First-principles data

[PET-OMAD-S (machine-learned potential)] zinc blende ZnSe: energy of formation = -0.7 eV/atom; vs expt.: formation enthalpy -164.5 kJ/mol (α, 298.15 K, vapour pressure)
[PET-OMat-S (machine-learned potential)] Al₃PN₂ (I-4m2, No. 119): shear modulus (Hill average) = 74.01 GPa, Young's modulus (Hill average) = 188.7 GPa, elastic constant C11 = 239.2 GPa, elastic constant C12 = 65.68 GPa, elastic constant C13 = 115.4 GPa, elastic constant C33 = 184.5 GPa
[r²SCAN] WNbMo2 (P2/m): density of states within about 0.2 eV of the Fermi level = 0.430 states/eV per atom, mean Fermi velocity = 7.713 10⁵ m/s, shear modulus (Hill average) = 114.4 GPa, Young's modulus (Hill average) = 299.1 GPa, Drude plasma energy (mean over directions) = 7.126 eV, resistivity times mean free path, ρλ (mean over directions) = 9.179 10⁻¹⁶ Ω m²
[GGA-PBE] cubic ReO₃, at 20 GPa: volume = 12 Å³/atom; vs expt.: ReO3 (Pm-3m) at ambient pressure: volume 13.02 Å³/atom (diffraction)
[r2SCAN+rVV10] body-centered cubic K: density of states within about 0.2 eV of the Fermi level = 0.684 states/eV per atom, mean Fermi velocity = 9.155 10⁵ m/s
[r²SCAN] Mg3ZnO4 (Pm-3m), -1% biaxial strain in the (001) plane: computed smallest direct gap = 4.406 eV
[PET-MAD-S 1.6 (machine-learned potential)] AgCu2Al (P-3m1): shear modulus (Hill average) = 48.08 GPa, Young's modulus (Hill average) = 126.3 GPa, elastic constant C11 = 178.2 GPa, elastic constant C12 = 94.18 GPa, elastic constant C13 = 63.60 GPa, elastic constant C33 = 219.1 GPa
[PET-OMAD-S (machine-learned potential)] Y3ScSb4 (Pm-3m): bulk modulus = 61 GPa